{"formula": "diamond cubic silicon", "sg": "Fd-3m", "xc": "DFT-PBEsol", "Poisson's ratio (Hill)": 0.230, "empirical-model Hv [GPa]": 9.304, "longitudinal sound velocity vl (polycrystalline) [km/s]": 8.701, "polycrystalline transverse sound velocity [km/s]": 5.150, "Debye temperature derived from elastic moduli [K]": 624.9, "measured": "Poisson's ratio = 0.223 (isotropic average of measured elastic constants), Vickers hardness = 1100 kgf/mm², longitudinal speed of sound = 9.04 km/s, transverse speed of sound = 5.39 km/s (single crystal), Debye temperature = 630 K (approximate, rounded value)"}
{"formula": "β-cesium chloride", "xc": "DFT (LDA)", "Poisson's ratio (Hill)": 0.330, "longitudinal sound velocity vl (polycrystalline) [km/s]": 2.837, "polycrystalline transverse sound velocity [km/s]": 1.428, "Debye temperature derived from elastic moduli [K]": 141.7, "measured": "CsCl (CsCl type, Pm-3m): longitudinal speed of sound = 2.82 km/s (286 K, Hill average from single-crystal constants, ultrasonic pulse), transverse speed of sound = 1.576 km/s (293 K, Hill average from single-crystal constants, ultrasonic pulse); CsCl (Pm-3m): Debye temperature = 175 K; CsCl (cubic, Pm-3m): Poisson's ratio = 0.27 (293 K, polycrystal average from single-crystal data)"}
{"formula": "half-Heusler TiNiSn", "sg": "F-43m", "xc": "DFT-PBEsol", "Poisson's ratio (Hill)": 0.272, "longitudinal sound velocity vl (polycrystalline) [km/s]": 5.652, "polycrystalline transverse sound velocity [km/s]": 3.162, "Debye temperature derived from elastic moduli [K]": 408.7, "measured": "Poisson's ratio = 0.271 (half-Heusler, polycrystal, hot-pressed), Debye temperature = 417 K (calorimetric, low-temperature specific heat)"}
{"formula": "NaH (sodium hydride)", "sg": "Fm-3m", "xc": "DFT-PBEsol", "Poisson's ratio (Hill)": 0.170, "longitudinal sound velocity vl (polycrystalline) [km/s]": 5.951, "polycrystalline transverse sound velocity [km/s]": 3.753, "Debye temperature derived from elastic moduli [K]": 513.3}
{"formula": "zincblende zinc(II) selenide", "xc": "DFT-PBEsol", "Poisson's ratio (Hill)": 0.309, "longitudinal sound velocity vl (polycrystalline) [km/s]": 4.396, "polycrystalline transverse sound velocity [km/s]": 2.312, "Debye temperature derived from elastic moduli [K]": 273.4, "measured": "Poisson's ratio = 0.28 (sphalerite, CVD material), longitudinal speed of sound = 4.58 km/s, transverse speed of sound = 2.46 km/s, Debye temperature = 278.5 K (from elastic constants, ultrasonic elastic constants at low temperature)"}
{"formula": "NaCl-type barium sulphide", "xc": "DFT-PBE", "Poisson's ratio (Hill)": 0.256, "longitudinal sound velocity vl (polycrystalline) [km/s]": 4.206, "polycrystalline transverse sound velocity [km/s]": 2.410, "Debye temperature derived from elastic moduli [K]": 247.7}
{"formula": "cubic cadmium(II) sulfide", "sg": "F-43m", "xc": "DFT-PBEsol", "Poisson's ratio (Hill)": 0.370, "longitudinal sound velocity vl (polycrystalline) [km/s]": 4.188, "polycrystalline transverse sound velocity [km/s]": 1.899, "Debye temperature derived from elastic moduli [K]": 219.0, "measured": "CdS (P63mc): Debye temperature = 210 K (300 K); CdS (hexagonal, P63mc): Poisson's ratio = 0.38 (293 K, polycrystal average from single-crystal data); CdS (hexagonal, point group 6mm, P63mc): longitudinal speed of sound = 4500 m/s (single crystal, extensional mode); CdS (wurtzite, P63mc): transverse speed of sound = 1.84 km/s"}
{"formula": "La3ScN", "sg": "Pm-3m", "xc": "DFT-PBEsol", "Poisson's ratio (Hill)": 0.262, "longitudinal sound velocity vl (polycrystalline) [km/s]": 4.239, "polycrystalline transverse sound velocity [km/s]": 2.406, "Debye temperature derived from elastic moduli [K]": 267.5}
{"formula": "alpha-tin", "sg": "Fd-3m", "case": "at a pressure of 6 GPa", "xc": "DFT-PBEsol", "Poisson's ratio (Hill)": 0.354, "longitudinal sound velocity vl (polycrystalline) [km/s]": 3.973, "polycrystalline transverse sound velocity [km/s]": 1.887, "Debye temperature derived from elastic moduli [K]": 200.4, "measured": "Sn (I41/amd) at ambient pressure: Poisson's ratio = 0.34 (polycrystal, rolled), transverse speed of sound = 1.67 km/s (298 K); Sn (gray, Fd-3m) at ambient pressure: Debye temperature = 210 K (calorimetric, low-temperature limit); Sn (white, I41/amd) at ambient pressure: longitudinal speed of sound = 3.3 km/s (298 K)"}
{"formula": "B2 IrAl", "sg": "Pm-3m", "case": "at a pressure of 2.5 GPa", "xc": "DFT-PBE", "Poisson's ratio (Hill)": 0.328, "longitudinal sound velocity vl (polycrystalline) [km/s]": 5.228, "polycrystalline transverse sound velocity [km/s]": 2.647, "Debye temperature derived from elastic moduli [K]": 370.2}
{"formula": "HgF2 (mercury(II) fluoride)", "sg": "Fm-3m", "xc": "optB88-vdW", "Poisson's ratio (Hill)": 0.436, "longitudinal sound velocity vl (polycrystalline) [km/s]": 3.437, "polycrystalline transverse sound velocity [km/s]": 1.160, "Debye temperature derived from elastic moduli [K]": 160.2}
{"formula": "antifluorite sodium telluride", "xc": "DFT-PBEsol", "Poisson's ratio (Hill)": 0.260, "longitudinal sound velocity vl (polycrystalline) [km/s]": 3.434, "polycrystalline transverse sound velocity [km/s]": 1.956, "Debye temperature derived from elastic moduli [K]": 204.3}
{"formula": "rock-salt PbTe", "sg": "Fm-3m", "case": "at 3 GPa", "xc": "DFT-PBEsol", "Poisson's ratio (Hill)": 0.274, "longitudinal sound velocity vl (polycrystalline) [km/s]": 3.362, "polycrystalline transverse sound velocity [km/s]": 1.877, "Debye temperature derived from elastic moduli [K]": 196.9, "measured": "PbTe (Fm-3m) at ambient pressure: longitudinal speed of sound = 2807 m/s, or 2.807 km/s; PbTe (NaCl type, Fm-3m) at ambient pressure: transverse speed of sound = 1600 m/s; PbTe (cubic, Fm-3m) at ambient pressure: Poisson's ratio = 0.27 (293 K, polycrystal average from single-crystal data), Debye temperature = 125 K (single crystal)"}
{"formula": "LiF", "sg": "Fm-3m", "xc": "DFT (LDA)", "Poisson's ratio (Hill)": 0.211, "longitudinal sound velocity vl (polycrystalline) [km/s]": 7.689, "polycrystalline transverse sound velocity [km/s]": 4.653, "Debye temperature derived from elastic moduli [K]": 783.0, "measured": "Poisson's ratio = 0.216 (rock salt, 295 K, adiabatic, Hill average from single-crystal constants, ultrasonic pulse), longitudinal speed of sound = 7.15 km/s (rock salt, polycrystal), transverse speed of sound = 4.305 km/s (NaCl structure, polycrystal, derived from elastic constants and density, VRH average), Debye temperature = 736 K (calorimetric)"}
{"formula": "fcc metallic rhodium", "xc": "DFT-PBEsol", "Poisson's ratio (Hill)": 0.248, "longitudinal sound velocity vl (polycrystalline) [km/s]": 6.523, "polycrystalline transverse sound velocity [km/s]": 3.774, "Debye temperature derived from elastic moduli [K]": 523.4, "measured": "Poisson's ratio = 0.26 (fcc, 293 K), longitudinal speed of sound = 6 km/s (polycrystal), transverse speed of sound = 3470 m/s, or 3.47 km/s, Debye temperature = 480 K (low-temperature value)"}
{"formula": "cubic cadmium telluride", "case": "(001)-plane biaxial strain: +2.4%", "xc": "DFT-PBEsol", "Poisson's ratio (Hill)": 0.337, "longitudinal sound velocity vl (polycrystalline) [km/s]": 3.152, "polycrystalline transverse sound velocity [km/s]": 1.563, "Debye temperature derived from elastic moduli [K]": 160.2, "measured": "unstrained CdTe (F-43m): longitudinal speed of sound = 3.08 km/s, Debye temperature = 158 K (from elastic constants, from measured elastic constants); unstrained CdTe (zincblende, F-43m): Poisson's ratio = 0.41, transverse speed of sound = 1.7 km/s (300 K)"}
{"formula": "rocksalt magnesia", "case": "at a pressure of 9 GPa", "xc": "DFT-PBEsol", "Poisson's ratio (Hill)": 0.201, "longitudinal sound velocity vl (polycrystalline) [km/s]": 10.14, "polycrystalline transverse sound velocity [km/s]": 6.204, "Debye temperature derived from elastic moduli [K]": 984.0, "measured": "MgO (Fm-3m) at ambient pressure: Poisson's ratio = 0.18 (295 K, Voigt-Reuss-Hill average of measured elastic constants), longitudinal speed of sound = 9.57 km/s, Debye temperature = 946 K (limit as T approaches 0 K); MgO (periclase, Fm-3m) at ambient pressure: transverse speed of sound = 6.01 km/s"}
{"formula": "antifluorite disodium oxide", "xc": "DFT-PBE", "Poisson's ratio (Hill)": 0.226, "longitudinal sound velocity vl (polycrystalline) [km/s]": 6.044, "polycrystalline transverse sound velocity [km/s]": 3.597, "Debye temperature derived from elastic moduli [K]": 485.3}
{"formula": "B3 beryllium sulphide", "xc": "DFT-PBE", "Poisson's ratio (Hill)": 0.211, "longitudinal sound velocity vl (polycrystalline) [km/s]": 8.774, "polycrystalline transverse sound velocity [km/s]": 5.308, "Debye temperature derived from elastic moduli [K]": 716.4}
{"formula": "antifluorite potassium chloroplatinate", "sg": "Fm-3m", "xc": "DFT-PBEsol", "Poisson's ratio (Hill)": 0.277, "longitudinal sound velocity vl (polycrystalline) [km/s]": 2.771, "polycrystalline transverse sound velocity [km/s]": 1.540, "Debye temperature derived from elastic moduli [K]": 173.6}
{"formula": "PtAl4", "sg": "I4/mmm", "xc": "DFT-PBEsol", "Poisson's ratio (Hill)": 0.305, "longitudinal sound velocity vl (polycrystalline) [km/s]": 5.191, "polycrystalline transverse sound velocity [km/s]": 2.748, "Debye temperature derived from elastic moduli [K]": 366.9}
{"formula": "galena (lead sulphide)", "sg": "Fm-3m", "xc": "DFT-PBEsol", "Poisson's ratio (Hill)": 0.268, "longitudinal sound velocity vl (polycrystalline) [km/s]": 3.678, "polycrystalline transverse sound velocity [km/s]": 2.071, "Debye temperature derived from elastic moduli [K]": 232.5, "measured": "Poisson's ratio = 0.28 (rock salt, ultrasonic sound velocity), longitudinal speed of sound = 3460 m/s (NaCl type), transverse speed of sound = 1900 m/s (300 K, ultrasonic pulse-echo), Debye temperature = 227 K (cubic, single crystal)"}
{"formula": "3C-silicon carbide", "case": "-0.8% strain applied along the [110] axis", "xc": "DFT-PBEsol", "Poisson's ratio (Hill)": 0.175, "longitudinal sound velocity vl (polycrystalline) [km/s]": 12.14, "polycrystalline transverse sound velocity [km/s]": 7.622, "Debye temperature derived from elastic moduli [K]": 1149, "measured": "SiC (3C, F-43m): Poisson's ratio = 0.17 (298 K, isotropic aggregate average from single-crystal elastic constants); unstrained SiC (3C, F-43m): Debye temperature = 1200 K (300 K); unstrained SiC (cubic, F-43m): longitudinal speed of sound = 11.2 km/s; unstrained SiC (phase not stated): transverse speed of sound = 7.27 km/s (approximate)"}
{"formula": "KTaO3", "sg": "Pm-3m", "xc": "DFT-PBEsol", "Poisson's ratio (Hill)": 0.239, "longitudinal sound velocity vl (polycrystalline) [km/s]": 7.324, "polycrystalline transverse sound velocity [km/s]": 4.290, "Debye temperature derived from elastic moduli [K]": 606.9, "measured": "Poisson's ratio = 0.27, Debye temperature = 311 K (single crystal)"}
{"formula": "HgTe", "sg": "F-43m", "xc": "DFT-PBEsol", "Poisson's ratio (Hill)": 0.349, "longitudinal sound velocity vl (polycrystalline) [km/s]": 2.780, "polycrystalline transverse sound velocity [km/s]": 1.337, "Debye temperature derived from elastic moduli [K]": 137.4, "measured": "Poisson's ratio = 0.344 (isotropic average of measured elastic constants), longitudinal speed of sound = 2.76 km/s (298 K), Debye temperature = 147.5 K (calorimetric, limit T to 0 K)"}
{"formula": "cubic aluminum antimonide", "case": "at a pressure of 2 GPa", "xc": "DFT-PBEsol", "Poisson's ratio (Hill)": 0.300, "longitudinal sound velocity vl (polycrystalline) [km/s]": 4.814, "polycrystalline transverse sound velocity [km/s]": 2.574, "Debye temperature derived from elastic moduli [K]": 280.8, "measured": "AlSb (F-43m) at ambient pressure: Poisson's ratio = 0.268 (isotropic average of measured elastic constants), longitudinal speed of sound = 4.91 km/s, transverse speed of sound = 2.84 km/s, Debye temperature = 292 K"}
{"formula": "K2NaAlF6 (dipotassium sodium hexafluoroaluminate)", "sg": "Fm-3m", "xc": "DFT-PBEsol", "Poisson's ratio (Hill)": 0.249, "longitudinal sound velocity vl (polycrystalline) [km/s]": 5.494, "polycrystalline transverse sound velocity [km/s]": 3.178, "Debye temperature derived from elastic moduli [K]": 442.4}
{"formula": "rock-salt LiBr", "sg": "Fm-3m", "xc": "DFT (LDA)", "Poisson's ratio (Hill)": 0.231, "longitudinal sound velocity vl (polycrystalline) [km/s]": 4.039, "polycrystalline transverse sound velocity [km/s]": 2.390, "Debye temperature derived from elastic moduli [K]": 296.9, "measured": "Poisson's ratio = 0.256 (298 K, isotropic value quoted from compiled elastic data), longitudinal speed of sound = 3.621 km/s (isotropic speed), transverse speed of sound = 2.059 km/s (rock salt, 300 K, Hill average of single-crystal elastic constants, ultrasonic pulse), Debye temperature = 245 K"}
{"formula": "antifluorite potassium selenide", "case": "at a pressure of 2 GPa", "xc": "DFT-PBEsol", "Poisson's ratio (Hill)": 0.351, "longitudinal sound velocity vl (polycrystalline) [km/s]": 3.797, "polycrystalline transverse sound velocity [km/s]": 1.819, "Debye temperature derived from elastic moduli [K]": 189.2}
{"formula": "NaCl-type strontium selenide", "case": "-2.4% strain applied along the [110] axis", "xc": "DFT-PBEsol", "Poisson's ratio (Hill)": 0.241, "longitudinal sound velocity vl (polycrystalline) [km/s]": 4.311, "polycrystalline transverse sound velocity [km/s]": 2.518, "Debye temperature derived from elastic moduli [K]": 269.4}
{"formula": "cubic Laves phase Au2Bi", "case": "at a pressure of 6 GPa", "xc": "DFT-PBEsol", "Poisson's ratio (Hill)": 0.390, "longitudinal sound velocity vl (polycrystalline) [km/s]": 3.488, "polycrystalline transverse sound velocity [km/s]": 1.483, "Debye temperature derived from elastic moduli [K]": 183.9, "measured": "Au2Bi (cubic Laves phase, Fd-3m) at ambient pressure: Debye temperature = 153 K (single crystal, calorimetric, low-temperature heat capacity)"}